HfSiGe2O8 (space group P-1); DFT (PBEsol) (remark: doubtful: it includes the strain energy of another functional's geometry); E_form: -2.34 eV/atom
GeSn2ZnO4 (space group Imm2), P = 3 GPa; DFT-LDA; calculated minimum direct band gap: 1.498 eV
RuFe3Sn4 (space group R3); DFT (PBEsol); electronic density of states near the Fermi level (within about 0.2 eV): 0.954 states/eV per atom; spin polarization near the Fermi level: -67.52 %; maximum site-projected spin moment: 1.635 Bohr magnetons
Nb3Co4Si7 (space group Cmcm); DFT (PBE); maximum site-projected spin moment: 0.000 Bohr magnetons
ordered In0.5Ga1.5O3 (space group Cm), (100) in-plane biaxial strain of -1.6%; HSE06@PBE; calculated electronic band gap: 3.23 eV; vs expt.: In0.5Ga1.5O3 (alloy): band gap 4.55 eV (film)
ZrTi2GeO8 (space group Cm); DFT-LDA (remark: doubtful); effective mass of electrons: 0.98 m0
Ba4Bi3 (space group I-43d); PET-OMAD-S (machine-learned potential); atomic volume: 41.4 Å3/atom; vs expt.: volume 41.94 Å³/atom (diffraction)
TaSnS4, 2D form, in-plane strain: -1.2%, biaxial; DFT (PBE); work function φ: 5.48 eV
Y3Pd4 (space group R-3), at 2 GPa; r2SCAN meta-GGA; atomic volume: 20.2 Å3/atom
ordered In0.5Ga0.5Se (space group R3m), P = 4 GPa; r2SCAN+D3(BJ); minimum optical phonon frequency ω_min at the Γ point (imaginary modes negative): 51.70 1/cm
Ti2SO (space group Imm2), -1% [100] uniaxial strain; DFT (PBEsol); E(ε) − E(0): 1.203 meV per atom; applied uniaxial stress (σ > 0 for tension): -3.021 GPa
Sc2Al3B3N8 (space group Pm); HSE06 hybrid DFT; calculated minimum direct band gap: 3.556 eV